Calculated properties

Q: What does r²SCAN give for Zn2Ti3Ta2O13 (P-1)?
A: The volume is 11.0 Å³/atom.

Task: estimate the r²SCAN+rVV10 result for Be4SrBaN4 (No. 140).
Answer: volume 12.6 Å³/atom

Q: What does r²SCAN+rVV10 give for Al4In5CuF30 (No. 2)?
A: The volume is 12.0 Å³/atom.

Task: estimate the r²SCAN result for Rh2CoAl (Fm-3m).
Answer: volume 13.0 Å³/atom

Task: estimate the GGA-PBEsol result for Sc2AsSe (No. 166).
Answer: volume 19.8 Å³/atom

Task: estimate the r²SCAN+rVV10 result for AlCuSiTe4 (No. 82).
Answer: volume 28.5 Å³/atom

Task: estimate the r²SCAN+D4 result for Zr3C2Bi2 (No. 166).
Answer: volume 20.0 Å³/atom

Task: estimate the r²SCAN result for fluorite-type lutetium dihydride (No. 225).
Answer: volume 10.4 Å³/atom
In experiments on it, the volume is 10.62 Å³/atom (diffraction).

Task: estimate the B3LYP result for RhBO3 (No. 167).
Answer: volume 9.2 Å³/atom

Task: estimate the r²SCAN+rVV10 result for Ac4PoTe5 (No. 26).
Answer: volume 37.9 Å³/atom

Q: What does r²SCAN+rVV10 give for K2HgSiTe4 (I-42m)?
A: The volume is 32.5 Å³/atom.

Q: What does r²SCAN+U give for CuY3O6 (No. 2)?
A: The volume is 12.9 Å³/atom.